Calculated properties

MgZn4S5 (space group P3m1) by DD-r2SCANH with spin-orbit coupling → computed E_g 4.11 eV
BiAl(BO3)2 (space group C2, #5) by DD-r2SCANH with spin-orbit coupling → computed E_g 6.90 eV
AgAl3P2Te2 (space group P-4m2, #115) by r2SCAN+rVV10 → computed E_g 0.80 eV
Ag2InGaS4 (space group I-4, #82) by HSE06 → computed E_g 1.83 eV
K3Al2As3 (space group P21/m, #11) by HSE06 → computed E_g 2.09 eV
RbAgHfTe3 (space group P21/m, #11) by r2SCAN+rVV10 → computed E_g 0.43 eV
Sb2S3 (space group R-3m, #166) by HSE06 → computed E_g 0.83 eV [observed: Sb2S3 (orthorhombic stibnite, Pnma): band gap = 1.7 eV (single crystal, optical absorption)]
Ba4TiN4 (space group P-1, #2) by HSE06 → computed E_g 1.66 eV
BeCdGe2P4 (space group I-4, #82) by DD-RSH-CAM with spin-orbit coupling → computed E_g 1.71 eV
Be2GeSiP4 (space group I-4, #82) by HSE06 → computed E_g 1.56 eV
TlAgSe (space group Pnma, #62) by DD-RSH-CAM with spin-orbit coupling → computed E_g 0.91 eV
CaMgO2 (space group Pmmn) by HSE06 → computed E_g 6.03 eV
NaGaTe2 (space group I4/mcm, #140) by r2SCANh → computed E_g 1.05 eV
Cu2ZnGeSeS3 (space group Cm, #8) by HSE06 → computed E_g 1.44 eV
CsV3O8 (space group P21/m, #11) by r2SCAN → computed E_g 2.29 eV
Zn2Si2SbAs3 (space group C2) by HSE06 with spin-orbit coupling → computed E_g 1.28 eV
Mn3(PO4)2 (space group P21/c, #14) by HSE06 → computed E_g 4.77 eV
CuTaO3 (space group R-3c, #167) by DD-RSH-CAM with spin-orbit coupling → computed E_g 2.82 eV [observed: band gap = 2.23 eV (powder, diffuse reflectance)]
MgZn7Sn8As16 (space group I-4) by HSEsol → computed E_g 0.77 eV
Cu2TcCl6 (space group R-3, #148) by HSE06 → computed E_g 1.87 eV
Sc24Al40O95S (space group P1, #1) by HSE06 → computed E_g 4.80 eV
wolframite-type ZnWO4 by G0W0 with spin-orbit coupling → computed E_g 4.56 eV
Cd11Zn4PtTe16 (space group I-42m) by HSEsol → computed E_g 0.77 eV
Ba2ZnO3 (space group C2/c, #15) by r2SCAN+rVV10 → computed E_g 3.42 eV